{"compound": "L10 MnPd", "space_group": "P4/mmm", "method": "LDA", "remark": "not the ground state", "volume [Å³/atom]": 14, "measured": "volume = 14.84 Å³/atom (diffraction)"}
{"compound": "monoclinic F₆LaLu", "space_group": "P2/m", "method": "r2SCAN", "volume [Å³/atom]": 16}
{"compound": "monoclinic Cu₃Li₄NbO₈", "space_group": "C2/m", "system": "+4.5% biaxial strain in the (001) plane, other dimensions held", "method": "MACE-MPA-0 (machine-learned potential)", "energy relative to the unstrained cell [meV/atom]": 26.67, "mean in-plane stress, positive in tension [GPa]": 8.704}
{"compound": "tetragonal potassium niobate", "method": "PBEsol", "lowest optical phonon at the zone centre (negative if imaginary) [cm⁻¹]": -115.6, "mean electronic relative permittivity": 5.749, "long-wavelength refractive index (mean over directions)": 2.398, "birefringence (extraordinary less ordinary index)": -0.226, "measured": "KNbO3 (Amm2): electronic permittivity = 4.69, refractive index = 2.33 (at 633 nm), size of the birefringence = 0.1478 (single crystal)"}
{"compound": "monoclinic Li₂NbO₆Ta", "space_group": "C2/m", "system": "+1.2% uniaxial strain along [100]", "method": "PBEsol", "remark": "doubtful", "electron effective mass [m_e]": 3.71}
{"compound": "orthorhombic As₃Cu₄Mn₄P", "space_group": "Amm2", "method": "MACE-MPA-0 (machine-learned potential)", "remark": "not the ground state", "shear modulus (Hill average) [GPa]": 27.30, "Young's modulus (Hill average) [GPa]": 71.51, "Poisson's ratio (Hill average)": 0.309, "longitudinal speed of sound in a polycrystal [km/s]": 3.705, "transverse speed of sound in a polycrystal [km/s]": 1.946, "elastic Debye temperature [K]": 268.8}
{"compound": "Li3Ge", "space_group": "Fm-3m", "method": "PBEsol", "remark": "doubtful", "volume [Å³/atom]": 15}
{"compound": "SSeTi", "system": "sheet", "method": "r2SCAN", "remark": "without LO-TO splitting", "highest zone-center phonon [cm-1]": 370}
{"compound": "ilmenite-type zinc metastannate", "space_group": "R3̄", "method": "MACE-MPA-0 (machine-learned potential)", "energy relative to the P2/c structure [meV/atom]": -130.4}
{"compound": "Ba3ZrTi2O9", "space_group": "Cmm2", "system": "+1.6% biaxial strain in the (100) plane", "method": "PBEsol", "longest distance from Ba to its first shell of neighbours [Å]": 3.025, "strain normal to the (100) plane [%]": -0.887}
{"compound": "YScAlN3", "space_group": "P3m1", "method": "PET-OMAD-S (machine-learned potential)", "formation energy [eV/atom]": -1.6}
{"compound": "tetragonal LaMnZn₂", "space_group": "P4/mmm", "system": "-0.75% biaxial strain in the (001) plane", "method": "SevenNet-l3i5 (machine-learned potential)", "energy relative to the unstrained cell [meV/atom]": 0.329, "mean in-plane stress, positive in tension [GPa]": -0.376}
{"compound": "tetragonal Li₃S₂Se", "space_group": "P4/mmm", "system": "at 10 GPa", "method": "PW91", "calculated band gap [eV]": 0.0}
{"compound": "1T-tantalum disulfide", "method": "LDA", "volume [Å³/atom]": 18, "measured": "TaS2 (Fmm2): volume = 35.06 Å³/atom (diffraction)"}
{"compound": "monoclinic CoGePt₃Si₃", "space_group": "Pm", "method": "r2SCAN", "remark": "doubtful: it includes the strain energy of another functional's geometry", "formation energy [eV/atom]": -0.6}
{"compound": "trigonal MoNbP₄Ta₂", "space_group": "P3m1", "method": "WC", "volume [Å³/atom]": 15}
{"compound": "rhombohedral C₂HfSi", "space_group": "R3m", "method": "PBEsol", "remark": "doubtful", "electron effective mass [m_e]": 0.60}
{"compound": "scheelite hafnium germanate", "method": "PBE", "lattice constant a [Å]": 4.900, "lattice constant c [Å]": 10.64, "density [g/cm³]": 8.194, "mean distance to the nearest neighbour [Å]": 1.853, "measured": "a = 4.85, c = 10.5 Å (scheelite)"}
{"compound": "monoclinic ordered FeS₀.₅Se₀.₅", "space_group": "P2₁/m", "system": "-1% uniaxial strain along [100]", "method": "PBE", "remark": "doubtful", "density of states within about 0.2 eV of the Fermi level [states/eV per atom]": 0.432}
{"compound": "orthorhombic B₂Ga₂W", "space_group": "Imm2", "system": "-2.4% biaxial strain in the (100) plane, other dimensions held", "method": "PBE", "mean in-plane stress, positive in tension [GPa]": -10.96}
{"compound": "monoclinic Co₃Ge₃PtSi", "space_group": "Pm", "method": "PBEsol", "volume [Å³/atom]": 13}
{"compound": "triclinic Ge₄MnO₁₆Zn₇", "space_group": "P1̄", "method": "PBE+U", "lattice constant a [Å]": 5.011, "lattice constant b [Å]": 6.228, "lattice constant c [Å]": 10.92}
{"compound": "monoclinic ordered Si₀.₅Ge₂.₅P₄", "space_group": "Pm", "method": "r²SCAN+rVV10", "remark": "doubtful: it includes the strain energy of another functional's geometry", "formation energy [eV/atom]": 0.2}
{"compound": "AsBiSe₂Te", "system": "sheet", "method": "HSE03", "calculated band gap [eV]": 1.2}
{"compound": "tetragonal BaHfO₆SrTi", "space_group": "P4/nmm", "method": "r2SCAN", "shear modulus (Hill average) [GPa]": 113.1, "Young's modulus (Hill average) [GPa]": 279.4, "elastic constant C11 [GPa]": 322.9, "elastic constant C12 [GPa]": 110.4, "elastic constant C13 [GPa]": 93.38}
{"compound": "rhombohedral C₂TaW", "space_group": "R3̄m", "system": "+2.4% uniaxial strain along [1-100]", "method": "MACE-MPA-0 (machine-learned potential)", "volume [Å³/atom]": 11}
{"compound": "trigonal I₄PbZn", "space_group": "P3m1", "system": "+1.2% biaxial strain in the (0001) plane", "method": "HSE06@PBE", "calculated band gap [eV]": 2.0}
{"compound": "rhombohedral ClMgMnP", "space_group": "R3m", "method": "LDA", "remark": "not the ground state", "magnetic moment [μB/atom]": 0.8}
{"compound": "tetragonal lithium indium oxide", "space_group": "P4/mmm", "system": "at 15 GPa", "method": "rev-vdW-DF2", "remark": "without LO-TO splitting", "highest zone-center phonon [cm-1]": 748}
{"compound": "ThSi2", "space_group": "I41/amd", "method": "PBEsol", "bulk modulus [GPa]": 116}
{"compound": "monoclinic AlB₇N₈", "space_group": "Cm", "system": "at 4 GPa", "method": "PET-OMAD-S+D3(BJ) (machine-learned potential)", "volume [Å³/atom]": 8}
{"compound": "orthorhombic CHf₄N₃", "space_group": "Cmmm", "system": "-0.5% biaxial strain in the (001) plane", "method": "r2SCAN", "calculated band gap [eV]": 0.0}